Computed values

compound	symmetry	case	theory	remark	result	experimental value
PtSnS2Se2	Pm	atomically thin sheet, 2-layer-thick film	HSE06	-	computed minimum vertical band gap 1.787 eV	-
MoTi2Si6	C222	point defect V_Mo^{×}, 36-atom supercell	r2SCAN+rVV10	-	DOS near EF (about ±0.4 eV) 0.331 states/eV per atom	-
CdZn2Mg3O6	P31m	(10-10) surface, 14.9 Å slab	r2SCAN	-	mean nearest-neighbor separation 1.959 Å; slab thickness d between the centres of the outermost atoms 13.70 Å; shortest interatomic distance 1.856 Å	-
zincblende BiIn	-	(110) surface, 7.1 Å slab	optB88-vdW	doubtful	DOS near EF (about ±0.2 eV) 0.127 states/eV per atom	-
H2CoO2	C2/m	-	r2SCAN+rVV10	-	maximum site-projected spin moment 2.597 μB	-
beta-FeB	Pnma	(001) surface, 5.9 Å slab	PBEsol	-	specific surface energy 3.23 J/m²	-
beta-MoB2	-	point defect V_Mo^{×}, 24-atom supercell	PBEsol	-	DOS near EF (about ±0.4 eV) 0.293 states/eV per atom	-
CaC2-type BaO2	-	point defect Cl_O, doped with 10% chlorine	PBE	-	length of lattice vector a 3.825 Å; c 7.974 Å; mean nearest-neighbor distance dNN of the dopant site 2.493 Å; atomic volume change ΔΩ/Ω0 13.00 %	-
AlB3N4	P-6m2	-	LDA	-	atomic volume 10.0 A^3/atom	-
Zr2HfN3	P-3m1	(10-10) surface, 8.3 Å slab	PBEsol	-	specific surface energy 2.89 J/m²	-
antifluorite Li2Se	-	(110) surface, 12.8 Å slab	HSE06@PBE	-	computed minimum vertical band gap 4.000 eV	-
InSb	-	-	r2SCAN	-	atomic volume 35.2 A^3/atom	volume 33.98 Å³/atom (diffraction)